First-principles data

Task: estimate the LDA result for Co5IrW2 [Amm2, no. 38] (constrained to the Ta2IrCo5 lattice).
Answer: net spin moment 0.06 μ_B/atom

Q: What does PBE0 give for Ga3InTe4 [P3m1, no. 156]?
A: The calculated minimum direct energy gap is 1.573 eV.

Q: What does PBE give for a nanosheet of Sn4S5Te2Se?
A: The cell length a is 3.815 Å, the cell length b is 13.25 Å, the ⟨dNN⟩ is 2.672 Å and the thickness excluding van der Waals radii is 3.588 Å.

Q: What does PBE give for NiAs-type titanium monosulphide (under uniaxial strain of +1.5% in the [11-20] direction)?
A: The cell volume per atom is 15.0 Å³ per atom.
When unstrained TiS (P63/mmc) is measured, the volume is 15.18 Å³/atom (diffraction).

Q: What does PBE give for PbInLa [I41md, no. 109]?
A: The formation enthalpy is -0.35 eV/atom.

Task: estimate the MACE-MPA-0 (machine-learned potential) result for In6PAs4Sb [R3].
Answer: cell volume per atom 30.0 Å³ per atom

Q: What does GFN1-xTB (tight binding) give for SnGe13 [Cm, no. 8] (-2% equibiaxial strain in (010))?
A: The E_strain is 7.008 meV/atom and the average in-plane stress (tensile positive) is -2.104 GPa.

Task: estimate the PBE result for wurtzite GaN [P63mc].
Answer: cell length a 3.218 Å, c-axis lattice parameter 5.243 Å, mass density 5.912 g cm⁻³, ⟨dNN⟩ 1.967 Å, smallest first-neighbour distance of gallium 1.967 Å and longest center-to-vertex distance in the Ga coordination polyhedron 1.975 Å
As measured, it has a = 3.19, c = 5.19 Å (hexagonal) and a density of 6.1 g/cm³ (hexagonal, 293 K).

Q: What does PBEsol give for HfTi4CN4 [R3m, no. 160]?
A: The cell volume per atom is 9.9 Å³ per atom.

Task: estimate the r2SCAN result for GeSi9 [I-4] (remark: without LO-TO splitting).
Answer: highest-frequency Γ mode without LO–TO splitting 511 cm-1

Q: What does PBE0@PBE give for wurtzite cadmium(II) sulfide?
A: The calculated minimum direct energy gap is 2.849 eV.
Experiment gives it a band gap of 2.4 eV (bulk).

Q: What does WC give for PtPdS2 [P-3m1, no. 164]?
A: The density of states within about 0.2 eV of the Fermi energy is 0.417 states/eV per atom and the mean magnitude of the group velocity on the Fermi surface is 3.721 10⁵ m/s.